Calculated properties

r2SCAN+rVV10 predicts that rhombohedral As₂GaGeNaSi₂ (space group #160) has a formation energy of -0.25 eV/atom. r2SCAN gives monoclinic InNaP (space group #12) a bulk modulus of 35 GPa. r2SCAN gives monoclinic P₅V₃ (space group #8) a shear modulus of 129 GPa and a Young's modulus of 306 GPa. r2SCAN+U gives monoclinic AlMoO₃ (space group #11) a density of 4.76 g/cm³ and an energy above competing phases of 89 meV/atom. HSEsol gives hexagonal germanium selenide (space group #186) a volume of 31.8 Å³/atom. Experiment gives GeSe (Pnma) a volume of 22.57 Å³/atom (diffraction). r2SCAN gives hexagonal Tc₂Tm (space group #194) a formation energy of -0.27 eV/atom. r2SCAN+rVV10 gives triclinic Al₄As₂S₃ (space group #1) a magnetic moment of 0.00 μB/atom. HSE06, on the structure from r2SCAN+U, of the electrons alone, at long wavelengths gives orthorhombic Mn₂O₆Pd (space group #60) a refractive index in HSE06 of 3.051 and a birefringence in HSE06 of 0.176. r2SCANh predicts that orthorhombic CuS₂Sc (space group #62) has a calculated band gap of 2.10 eV. Experiment gives CuS2Sc (P3m1) a band gap of 1.8 eV (optical absorption). r2SCAN+U predicts that rhombohedral B₂NiO₆Zn (space group #148) (temperature: 300) has a lattice thermal conductivity in its best direction at 300 K by the Boltzmann equation in r2SCAN+U of 16.30 W/(m K), a mean lattice thermal conductivity with one isotope of each element at 300 K by the Boltzmann equation in r2SCAN+U of 14.78 W/(m K), a share of the heat-carrying phonons' scattering that is by four-phonon collisions at 300 K by the Boltzmann equation in r2SCAN+U of 6.8 %, a free path beyond which half of the heat is carried at 300 K by the Boltzmann equation in r2SCAN+U of 42.8 nm, a lattice thermal conductivity along a at 300 K by the Boltzmann equation in r2SCAN+U of 16.30 W/(m K) and a lattice thermal conductivity along b at 300 K by the Boltzmann equation in r2SCAN+U of 16.30 W/(m K). r2SCAN gives monoclinic MoO₄Pt₂ (space group #15) a shear modulus of 65 GPa and a Young's modulus of 168 GPa. r2SCAN+rVV10 predicts that Cs4Hg3ZnGa4Te12 (space group C2/c) has a formation energy of -0.68 eV/atom. r2SCAN predicts that rhombohedral Ca₃Se₂Te₃Y₂ (space group #160) has a shear modulus of 31 GPa and a Young's modulus of 77 GPa. r2SCAN+U predicts that the (001) surface of SrNiCo2O6 (space group Cmcm) (no spin) has a surface energy of 1.27 J/m2. HSE06 gives tetragonal BeTe₂Zn (space group #115) a calculated band gap of 2.53 eV. r2SCAN+rVV10 predicts that monoclinic Bi₂Pb₅Te₈(110) surface (space group #12) has a surface energy of 0.37 J/m2. r2SCAN+rVV10 gives tolbachite (CuCl2) (space group C2/m) a magnetic moment of 0.00 μB/atom. r2SCAN gives MgNb2O4 (space group Pnnm) an electronic permittivity by r2SCAN of 8.29. r2SCAN predicts that rhombohedral Al₂GdLaO₆ (space group #155) has a volume of 10.6 Å³/atom. r2SCAN gives Na6CaLaTe2 (space group P4/nmm) a width of the clear window above the lowest plasmon of 0.44 eV, a width of the hyperbolic range of photon energy of 0.00 eV, a chroma C* of 41, a lightness L* of 86, a redness a* of -13 and a yellowness b* of 39. r2SCAN+rVV10 predicts that trigonal Ca₂K₅Na₂Te₃ (space group #164) has a formation energy of -0.85 eV/atom. LDA gives trigonal rhodium ditelluride (space group #164) a magnetic moment of 0.00 μB/atom. r2SCAN+U gives orthorhombic Al₂Ba₁₀Mg₂O₃₀RuTa₂W₃ (space group #71) a formation energy of -3.04 eV/atom. r2SCAN gives tetragonal Fe₁₂Sb₇Tb₅ (space group #123) a density of 7.83 g/cm³, an energy above competing phases of 67 meV/atom and a states at Fermi level of 0.39 per eV per atom. r2SCAN+rVV10, harmonic gives tetragonal CuIn₂NaTe₄ (space group #121) (element: Cu) a root-mean-square displacement of Cu along one axis at 298 K by r2SCAN with dispersion forces of 0.165 Å. HSE06 predicts that tetragonal GaLuO₇SbY (space group #91) has a calculated least direct gap of 4.21 eV. r2SCAN gives monoclinic O₄Pb₃Tl₂ (space group #15) (temperature: 300) a lattice thermal conductivity in its best direction at 300 K by the Boltzmann equation in r2SCAN of 1.26 W/(m K), a mean lattice thermal conductivity with one isotope of each element at 300 K by the Boltzmann equation in r2SCAN of 0.88 W/(m K), a share of the heat-carrying phonons' scattering that is by four-phonon collisions at 300 K by the Boltzmann equation in r2SCAN of 14.6 %, a free path beyond which half of the heat is carried at 300 K by the Boltzmann equation in r2SCAN of 9.3 nm, a lattice thermal conductivity along a at 300 K by the Boltzmann equation in r2SCAN of 1.02 W/(m K) and a lattice thermal conductivity along b at 300 K by the Boltzmann equation in r2SCAN of 0.50 W/(m K). r2SCAN gives cubic Au₇BrCs₄Rb₄ (space group #215) a volume of 37.4 Å³/atom. HSE06 predicts that hexagonal CdPrRbS₃ (space group #186) (remark: 4f levels left out) has a calculated least direct gap of 3.01 eV and a calculated band gap with spin-orbit coupling of 2.97 eV. r2SCAN predicts that Mo2BC (space group Cmcm) has a formation energy of -0.28 eV/atom. Boltzmann equation in r2SCAN predicts that Ba4HfAs4 (space group P-43n) (temperature: 300) has a mean lattice thermal conductivity at 300 K by the Boltzmann equation in r2SCAN of 0.93 W/(m K), a lattice thermal conductivity in its worst direction at 300 K by the Boltzmann equation in r2SCAN of 0.93 W/(m K), a ratio of the best direction's lattice thermal conductivity to the worst's at 300 K by the Boltzmann equation in r2SCAN of 1.00, a mean width of the phonons, as a share of their frequency, in r2SCAN at 300 K of 2.6 % and a share of the lattice thermal conductivity that is tunnelling between modes in r2SCAN at 300 K of 26 %. PBEsol predicts that cubic GaSiV₆ (space group #200) has a density of 6.51 g/cm³, an energy above competing phases of 5 meV/atom and a states at Fermi level of 1.95 per eV per atom.